Simulation summary

Compound, Space group, Case, Theory, Remark, Result, measured
Ag2CdBr2I2, P1, -, GFN1-xTB (tight binding), -, reciprocal of the direction-averaged inverse hole effective mass 0.929 mₑ; Voigt–Reuss–Hill shear modulus 5.10 GPa; polycrystalline Young's modulus (Hill) 13.45 GPa; VRH Poisson's ratio 0.319; polycrystalline longitudinal elastic wave velocity v_l 1.955 km s⁻¹, -
Y4Ag4Se3STe4, Pm, -, SG4, -, reciprocal of the direction-averaged inverse hole effective mass 0.810 mₑ, -
SnBr2I2, C2/c, -, DFT (r2SCAN), -, reciprocal of the direction-averaged inverse hole effective mass 2.054 mₑ, -
chalcopyrite CuGaTe2, I-42d, uniaxial strain ∥ [100]: +3%, DFT (PBEsol), doubtful: the gap is so narrow that the bands may be inverted, reciprocal of the direction-averaged inverse hole effective mass 0.084 mₑ, "CuGaTe2 (I-42d): hole mass 0.65 m_e (powder, doped, 300 K, density-of-states mass from measured Seebeck and Hall data)"
AlAsO4, P1, -, DFT (PBEsol), doubtful, reciprocal of the direction-averaged inverse hole effective mass 5.505 mₑ, -
lutetium aluminum oxide (Lu3AlO6), R3, at 9 GPa, DFT (r2SCAN), doubtful, reciprocal of the direction-averaged inverse hole effective mass 1.375 mₑ, -
Si, C2/m, +2.4% biaxial strain in the (010) plane, DFT (PBEsol), -, reciprocal of the direction-averaged inverse hole effective mass 0.247 mₑ; strain energy per atom 13.78 meV/atom; average in-plane stress (tensile positive) 4.309 GPa, unstrained Si (Fd-3m): hole mass 0.55 m_e (density-of-states)
sodium silver telluride (NaAgTe), Cmme, -, DFT (PBEsol), -, reciprocal of the direction-averaged inverse hole effective mass 0.798 mₑ, -